DFT results

Crystal	Symmetry	Case	Theory	Remark	Highest Γ-point phonon frequency [cm^-1]	experiment
SrZn2	P6/mmm	-	DFT-LDA	without LO-TO splitting	170	-
Li3Cl2At	Imm2	-	r²SCAN	without LO-TO splitting	376	-
Hg2ZnSe2Te	I-4m2	-	Stillinger-Weber (force field)	without LO-TO splitting	301	-
BaPt4Cd	F-43m	under biaxial strain of +1% in the (001) plane	HSE	without LO-TO splitting	193	-
GeS2	I-42d	-	HSE	without LO-TO splitting	411	-
Sc2RuAl	P4/mmm	at 1.5 GPa	GGA-PBEsol	without LO-TO splitting	304	-
δ′-Ti2N	I41/amd	+1% biaxial strain in the (001) plane	PET-OMat-S (machine-learned potential)	without LO-TO splitting	612	-
RaTiO3	Pm-3m	on the lattice of RaHfO3	GGA-PBEsol	without LO-TO splitting	399	-
CoPt3	C2/m	under biaxial strain of +2.4% in the (001) plane	MEAM (force field)	without LO-TO splitting	263	-
CaZn4Se5	I-4m2	-	GGA-PBEsol	without LO-TO splitting	282	-
InGeGaTe3	P3m1	-	GGA-PBEsol	without LO-TO splitting	141	-
TiPt6Pd	P4/mmm	-	GGA-PBEsol	without LO-TO splitting	205	-
Mg2RuPtCu4	I4/mmm	-	r²SCAN	without LO-TO splitting	333	-
Sr2Mn2OTe2F2	I4/mmm	uniaxial strain ε = -1.5% along [110]	HSE	without LO-TO splitting	378	-
MgCd2Zn2S5	Imm2	under biaxial strain of +0.5% in the (001) plane	GGA-PBEsol	without LO-TO splitting	380	-
MgHgSe2	I-42d	-2% uniaxial strain along [001]	GGA-PBEsol	without LO-TO splitting	281	-
InGa2Al3P6	P-4m2	P = 1 GPa	GGA-PBEsol	without LO-TO splitting	462	-
CsMgSbBr6	P312	at 6 GPa	HSE	without LO-TO splitting	293	-
GaGeO3	P-31m	-1.2% uniaxial strain along [11-20]	r²SCAN	without LO-TO splitting	804	-
L21 MnCo2Al	-	under biaxial strain of +1.6% in the (001) plane	HSE12s	doubtful; without LO-TO splitting	265	-
Au3GeS4	I-42m	-	GGA-PBEsol	without LO-TO splitting	324	-
Mn2Ge	P63/mmc	+4.5% shear strain between [0001] and [11-20]	MACE-MPA-0 (machine-learned potential)	without LO-TO splitting	250	-
CaIn2O4	Fd-3m	-	HSE	without LO-TO splitting	605	-
Au2AgZn	P4/mmm	-	GGA-PBEsol	without LO-TO splitting	179	-
β-InSe	P63/mmc	+1% uniaxial strain along [11-20]	DFT-LDA	without LO-TO splitting	230	unstrained InSe (P63/mmc): highest zone-centre phonon = 226.7 cm⁻¹ (single crystal, Raman)
HfNb2WO10	P4mm	-	PET-OMat-S (machine-learned potential)	without LO-TO splitting	963	-
NbW	Fd-3m	-1% uniaxial strain along [001]	PET-OMat-S (machine-learned potential)	without LO-TO splitting	245	-
CrIr3	Pm-3m	+3% uniaxial deformation along [111], cell otherwise fixed	GGA-PBEsol	without LO-TO splitting	191	-
InAl3P3Sb	P3m1	-	HSE	without LO-TO splitting	456	-
AlGeTe	R-3m	-	rev-vdW-DF2	without LO-TO splitting	392	-
Ba3NiO4	R-3c	uniaxial strain ε = -1.2% along [11-20]	r²SCAN	without LO-TO splitting	615	-
ZnHgSn2O6	R3	-	r²SCAN	without LO-TO splitting	701	-